{"formula": "Ca2Co2AlC", "sg": "Immm", "xc": "DFT (r2SCAN)", "V/N [Å3/atom]": 18.0}
{"formula": "erbium molybdenum boride ErMoB3", "sg": "P21/m", "xc": "DFT (r2SCAN)", "V/N [Å3/atom]": 11.3, "experiment": "volume = 11.31 Å³/atom (diffraction)"}
{"formula": "cesium mercury hydride Cs3HgH5", "sg": "I4/mcm", "xc": "DFT (r2SCAN)", "V/N [Å3/atom]": 24.8}
{"formula": "MoCrNi6 intermetallic", "sg": "Fmmm", "xc": "DFT (r2SCAN)", "V/N [Å3/atom]": 11.3}